## tetragonal Tl3CoCl5 (I4/mcm)
r²SCAN+U results
volume: 28.4 Å^3/atom
expt.: volume 28.62 Å³/atom (diffraction)

## double perovskite Ba2CaOsO6
r2SCAN results
energy released on CO2 uptake: 1.39 eV per molecule
relative mass taken up as CO2 in the first step: 14.6 %

## trigonal CuNBr (P-3m1)
r²SCAN+D3 results
theoretical offset of the lowest direct gap above the band gap E_g in a free-standing single layer: 0.53 eV
depth of the highest occupied state below the vacuum level in an isolated layer: 6.12 eV
vacuum potential step across an isolated monolayer: 0.00 eV
theoretical band gap shift of the free-standing single layer relative to the bulk: 0.05 eV
areal magnetization of an isolated monolayer: 0 μB per nm²

## trigonal ThZrN2Se (P3m1)
r2SCAN results
ρ: 7.99 g cm⁻³
cohesive energy: 6.70 eV atom⁻¹

## NaInTe2 (I-42d)
a fit to the RPA's screening (on r²SCAN's bands) results
range-separation parameter of the model dielectric function: 1.06 Å⁻¹

## triclinic Sc2Sn3I8Br4 (P-1)
r²SCAN+rVV10 results
ρ: 4.58 g cm⁻³
decomposition energy ΔE_d (compound minus competing phases): 36 meV per atom
cohesive energy: 3.22 eV atom⁻¹

## LaCdAsO (P4/nmm)
r2SCAN results
volume: 20.8 Å^3/atom

## monoclinic VTc2O8 (C2/m)
HSE06 results
theoretical bandgap: 0.78 eV

## tetragonal sodium manganese dioxide (P4/mmm)
r²SCAN+U results
K_0: 107 GPa

## chalcopyrite copper aluminum ditelluride
r²SCAN+rVV10 results
magnetic moment: 0.00 μB per atom

## tetragonal Tl2Ni2BrCl5 (P4/mmm)
r²SCAN+rVV10 results
E_f: -1.07 eV atom⁻¹

## monoclinic WTeSe (Cm)
r²SCAN+rVV10 results
volume: 23.4 Å^3/atom

## monoclinic CaNi3O6 (C2/m), compare: mixture
LDA results
volume V calculated within the local density approximation (LDA): 10.98 Å^3/atom
E_form calculated within the LDA: -1.531 eV atom⁻¹
largest magnetic moment on any atom from DFT-LDA: 0.72 μB

## hexagonal ZrCoGa (P-62m)
PBE results
E_f: -0.56 eV atom⁻¹

## tetragonal TlAg2PO4 (I-42m)
HSE06 results
E_f: -1.30 eV atom⁻¹

## monoclinic Tl5Ni2Cl9 (C2/m)
r²SCAN+U results
magnetic moment: 0.00 μB per atom

## tetragonal Sr2CrVO6 (P4/mmm)
r²SCAN+U results
volume: 11.3 Å^3/atom

## Co2Cu (R-3m), u: 6.8, double counting: fixed, kelvin: 600
PBEsol+DMFT at 600 K with U = 6.8 eV and a fixed double counting, paramagnetic results
paramagnetic DMFT band gap: 0.0 eV
mass enhancement m*/m from DFT+DMFT: 2.0
Sommerfeld coefficient γ per formula unit from DMFT: 38.3 mJ/(mol K²)
largest screened local moment along one axis from paramagnetic DMFT: 0.7 μB
maximum root-mean-square z component of the instantaneous local moment in DMFT: 1.60 μB

## CsTcCl6 (C2/c)
r²SCAN+rVV10 results
remark: the magnetic order is undecided
magnetic moment: 0.25 μB per atom

## monoclinic NaAgO2 (C2/m)
r2SCAN results
ρ: 5.24 g cm⁻³
decomposition energy ΔE_d (compound minus competing phases): 23 meV per atom
cohesive energy: 3.20 eV atom⁻¹

## KAg2MoF6 (R-3)
r²SCAN+U results
remark: the magnetic order is undecided
site magnetic moment (max.): 1.76 μB
saturation magnetization: 0.21 T
energy of the lowest non-ferromagnetic order relative to the ferromagnetic state: 0.2 meV per magnetic atom

## monoclinic Cu11O6 (C2/m)
r2SCAN results
ρ: 6.04 g cm⁻³
decomposition energy ΔE_d (compound minus competing phases): 58 meV per atom
cohesive energy: 4.00 eV atom⁻¹
density of states at the Fermi level: 0.50 per eV per atom

## rocksalt barium telluride (Fm-3m)
r2SCAN results
ρ: 4.99 g cm⁻³
decomposition energy ΔE_d (compound minus competing phases): -312 meV per atom
cohesive energy: 4.27 eV atom⁻¹
expt.: density 5.13 g/cm³ (298 K), cohesive energy 707 kJ/mol, or 3.66 eV per atom (heats of formation)

## KBaMnFeS4 (C2)
r2SCAN results
ρ: 3.46 g cm⁻³
cohesive energy: 4.24 eV atom⁻¹

## orthorhombic Rb2Ni3Se4 (Fddd)
r2SCAN results
E_f: -0.76 eV atom⁻¹

## rhombohedral indium arsenide (R3m)
PBE results
magnetic moment: 0.00 μB per atom

## LaOBr (P4/nmm)
HSE06 results
theoretical bandgap: 5.49 eV
expt.: optical gap 5.35 eV (powder, diffuse reflectance edge)

## hexagonal AuVS2 (P63/mmc)
r2SCAN results
ρ: 7.55 g cm⁻³
decomposition energy ΔE_d (compound minus competing phases): -21 meV per atom
cohesive energy: 4.34 eV atom⁻¹

## orthorhombic TiNiP (Pnma)
PBEsol results
E_f: -1.18 eV atom⁻¹

## orthorhombic barium ferrate (Pnma)
r2SCAN results
volume: 15.2 Å^3/atom
expt.: volume 15.08 Å³/atom (diffraction)

## LaRh2Si2 (I4/mmm)
r2SCAN results
ρ: 7.55 g cm⁻³
decomposition energy ΔE_d (compound minus competing phases): -63 meV per atom
cohesive energy: 5.96 eV atom⁻¹
density of states at the Fermi level: 0.50 per eV per atom

## monoclinic potassium tetrafluoromanganate(III) (P21/c)
PBE results
E_f: -2.64 eV atom⁻¹